{"formula": "Hf4RhAg", "sg": "P4/mmm", "xc": "DFT-HSE06", "volume [Å³ per atom]": 19.8}
{"formula": "SrCu2Ga", "sg": "R-3m", "xc": "N12", "volume [Å³ per atom]": 20.5, "expt.": "volume = 20.96 Å³/atom (diffraction)"}
{"formula": "C2INO", "sg": "P-1", "case": "keeping the C2BrNO lattice", "xc": "WC", "calculated band gap [eV]": 2.01}
{"formula": "CuSO4", "sg": "I-4", "xc": "DFT-HSE06", "volume [Å³ per atom]": 13.5, "expt.": "CuSO4 (Pnma): volume = 11.36 Å³/atom (diffraction)"}